Computed values

HSE06 hybrid DFT gives a neutral La self-interstitial (La_i) in La6IrO12 (R-3) (supercell of 38 atoms) a theoretical largest energy gap near the Fermi level of 1.802 eV, a theoretical highest occupied to lowest unoccupied eigenvalue gap of 0.921 eV, a net spin magnetisation per cell of 3 μ_B and a largest local spin magnetic moment μ_spin of 1.254 μ_B.
HSE06 hybrid DFT gives Mg2Sc3GaO8 (Cm) a theoretical largest energy gap near the Fermi level of 5.192 eV and a theoretical highest occupied to lowest unoccupied eigenvalue gap of 5.192 eV.
SG4 predicts that ordered SnGe0.5Si1.5N4 (C2/m) has a theoretical largest energy gap near the Fermi level of 1.010 eV and a theoretical highest occupied to lowest unoccupied eigenvalue gap of 1.010 eV.
HSEsol gives a free-standing 2D crystal of SbSeO a theoretical largest energy gap near the Fermi level of 1.980 eV and a theoretical highest occupied to lowest unoccupied eigenvalue gap of 1.980 eV.
MS0 gives a Lu substitutional on Pb (Lu_Pb) in lead diselenide (PbSe2) (I4/mcm) (1 out of 8) a theoretical largest energy gap near the Fermi level of 0.288 eV and a theoretical highest occupied to lowest unoccupied eigenvalue gap of 0.000 eV.
HSE06+D3(BJ) gives ordered InSe0.5S0.5 (Imm2) a theoretical largest energy gap near the Fermi level of 1.442 eV and a theoretical highest occupied to lowest unoccupied eigenvalue gap of 1.442 eV.
r2SCAN meta-GGA gives a Ti substitutional on Sb (Ti_Sb) (site 2 of 4) in a sheet of In2Sb4Se4Te5 (1 out of 8) a theoretical largest energy gap near the Fermi level of 0.599 eV and a theoretical highest occupied to lowest unoccupied eigenvalue gap of 0.000 eV.
GW (G₀W₀@r²SCAN) predicts that Ta substituting for Ca in CaGe2O5 (P-1) (1 in 4) has a theoretical largest energy gap near the Fermi level of 2.145 eV and a theoretical highest occupied to lowest unoccupied eigenvalue gap of 1.528 eV.
HSE06 hybrid DFT predicts that a Si substitutional on Ge (Si_Ge) in GST-124 (GeSb2Te4) (R3m) (1 out of 4) has a theoretical largest energy gap near the Fermi level of 0.379 eV and a theoretical highest occupied to lowest unoccupied eigenvalue gap of 0.379 eV.
vdW-DF-cx predicts that O substituting for N (site 4 of 4) in InGa3Al2N6 (Pmm2) (16.7% O) has a theoretical largest energy gap near the Fermi level of 0.618 eV and a theoretical highest occupied to lowest unoccupied eigenvalue gap of 0.000 eV.
DSH gives Sr2SiS4 (Ama2) a theoretical largest energy gap near the Fermi level of 5.362 eV and a theoretical highest occupied to lowest unoccupied eigenvalue gap of 5.362 eV. Experiment gives Sr2SiS4 (monoclinic P21/m) a band gap of 4.35 eV (powder, diffuse reflectance).
HSEsol gives CaBi2HfO6 (R3) a theoretical largest energy gap near the Fermi level of 4.189 eV and a theoretical highest occupied to lowest unoccupied eigenvalue gap of 4.189 eV.
HSE06 hybrid DFT gives MgY2S4 (Cmc21) a theoretical largest energy gap near the Fermi level of 2.223 eV and a theoretical highest occupied to lowest unoccupied eigenvalue gap of 2.223 eV. Measurements on MgY2S4 (phase not stated) find a band gap of 2.38 eV (monoclinic).
vdW-DF2 predicts that an I substitutional on Se (I_Se) (site 4 of 4) in ordered Hf0.5Zr0.5SSe (P3m1) (1 out of 16) has a theoretical largest energy gap near the Fermi level of 0.503 eV and a theoretical highest occupied to lowest unoccupied eigenvalue gap of 0.000 eV.
HSE06 hybrid DFT predicts that Cl substituting for S in Ba4SSe3 (Pmmm) (1 in 4) has a theoretical largest energy gap near the Fermi level of 2.735 eV and a theoretical highest occupied to lowest unoccupied eigenvalue gap of 0.000 eV.
DD-RSH-CAM gives BaZn2B2O6 (P-1) a theoretical largest energy gap near the Fermi level of 7.332 eV and a theoretical highest occupied to lowest unoccupied eigenvalue gap of 7.332 eV.